Calculations on CdZnGeSe4 in I-4 with GGA-PBEsol yield a volume per atom of 24.7 Å³ per atom.
In experiments on KLiSe (P4/nmm), the volume is 24.62 Å³/atom (diffraction). Calculations on KLiSe in P4/nmm with PET-OMat-S (machine-learned potential) yield a volume per atom of 24.9 Å³ per atom.
With PET-OMAD-S (machine-learned potential), we obtain for Al3AsIn4Sb6 in R3m a volume per atom of 31.2 Å³ per atom.
Calculations on RhRu in P-6m2 with OFR2 yield a volume per atom of 13.5 Å³ per atom.
Calculations on Ge3Si in R3m ((0001) in-plane biaxial strain of +2%) with MACE-MPA-0 (machine-learned potential) yield a volume per atom of 23.2 Å³ per atom.
With HSE06 hybrid DFT, we obtain for Ir3Ti5 in P4/mmm a volume per atom of 15.0 Å³ per atom.
With rSCAN, we obtain for Be3Sb2 in P-3m1 a volume per atom of 17.2 Å³ per atom.
Calculations on Al4Ga3InLa2 in Amm2 (uniaxially strained by +1.6% along [001]) with r2SCAN meta-GGA yield a volume per atom of 21.4 Å³ per atom.